WVS₄ (space group Cmm2) | optB88-vdW | atomic volume 18.2 Å³ per atom
KBaBi (space group P6̄2m) | PET-OMat-S (machine-learned potential) | atomic volume 44.1 Å³ per atom
LaAgSbF (space group P4/nmm), uniaxial strain ε = -1% along [001] | DFT-PBEsol | atomic volume 20.4 Å³ per atom
NaLiSc₂S₄ (space group P3m1), -1.5% isotropic strain within the (0001) plane | PET-OMAD-S (machine-learned potential) | atomic volume 18.3 Å³ per atom
Ba5YC6 (space group C2/m) | PET-OMAD-S (machine-learned potential) | atomic volume 21.8 Å³ per atom
InMnVF₆ (space group P3̄1c) | PET-OMat-S (machine-learned potential) | atomic volume 17.7 Å³ per atom
M-Nb2O5 (space group I4/mmm), +1% uniaxial strain along [110] | DFT-r2SCAN | atomic volume 14.3 Å³ per atom; vs measured: unstrained Nb2O5 (I4/mmm): volume 14.29 Å³/atom (diffraction)
B1 common salt | vdW-DF2 | atomic volume 23.1 Å³ per atom; vs measured: volume 22.19 Å³/atom (diffraction)
Sr₃NiN₂O (space group P4/mmm) | CHGNet 0.3.0 (machine-learned potential) | atomic volume 18.3 Å³ per atom
In₄AsSb₃ (space group Fmm2) | DFT-r2SCAN | atomic volume 33.5 Å³ per atom
Fe₄Ir₂GaSn (space group P4̄m2) | PET-OMat-S (machine-learned potential) | atomic volume 13.9 Å³ per atom
In4AlP4As (space group R3m), +1% biaxial strain in the (11-20) plane | DFT-PBEsol | atomic volume 25.2 Å³ per atom
Y₄Au₃Zn (space group P4/mmm), -1% isotropic strain within the (001) plane | PET-OMAD-S (machine-learned potential) | atomic volume 22.0 Å³ per atom
TiNiGe₄ (space group F222) | DFT-PBEsol | atomic volume 15.2 Å³ per atom
HgInSbSe (space group R3m) | DFT-r2SCAN | atomic volume 32.7 Å³ per atom
C₂H₆Hg (space group P2₁/c), at 2 GPa | PET-OMat-S+D3(BJ) (machine-learned potential) | atomic volume 9.2 Å³ per atom
VNiSi (space group Pnma) | DFT-r2SCAN | atomic volume 12.0 Å³ per atom
HfTiNbPb (space group P4mm) | DFT-r2SCAN | atomic volume 20.1 Å³ per atom
GeBi2Sb2Se7 (space group P-3m1) | r²SCAN+rVV10 | atomic volume 27.0 Å³ per atom
diamond cubic elemental silicon | DFT-PBEsol | atomic volume 20.1 Å³ per atom; vs measured: volume 20.02 Å³/atom (diffraction)
C5H10N2S2 (space group C2/c) | rVV10 | atomic volume 8.9 Å³ per atom; vs measured: volume 9.10 Å³/atom (120 K, diffraction)
Po₃AsP (space group P2/c), +1.5% isotropic strain within the (100) plane | SCAN+rVV10 | atomic volume 28.3 Å³ per atom
TaPt3 (space group Pm-3m) | mBEEF | atomic volume 15.1 Å³ per atom; vs measured: TaPt3 (Pmmn): volume 15.39 Å³/atom (diffraction)
Ti₃C (space group Pnma) | HISS | atomic volume 13.1 Å³ per atom
TaPt₅ (space group C2/m) | PET-OMat-S (machine-learned potential) | atomic volume 15.8 Å³ per atom
MoFeGa (space group Imm2), magnetic configuration: parallel | DFT-PBEsol | atomic volume 12.8 Å³ per atom
GeCu₂O₄ (space group C2/c), -1.5% isotropic strain within the (110) plane | MACE-MPA-0 (machine-learned potential) (remark: doubtful: it relaxed to a cell whose proportions differ from the given one's by over 8%) | atomic volume 12.0 Å³ per atom
Cu₂CoS₃ (space group Pmmn), uniaxial strain ε = +0.5% along [001] | DFT-r2SCAN | atomic volume 17.9 Å³ per atom
W₂NbS₅Te (space group P3m1) | r²SCAN+D3(BJ) | atomic volume 19.5 Å³ per atom
LaAg₂O₄ (space group I4₁/a), -1.5% isotropic strain within the (001) plane | PET-MAD-S 1.6+D3(BJ) (machine-learned potential) | atomic volume 13.3 Å³ per atom
Li₄Ga₂Al₂Se₃S₅ (space group P1) | PET-MAD-S 1.6+D3(BJ) (machine-learned potential) | atomic volume 20.7 Å³ per atom
KTlInTiCl6 (space group R3) | MACE-MPA-0 (machine-learned potential) | atomic volume 31.0 Å³ per atom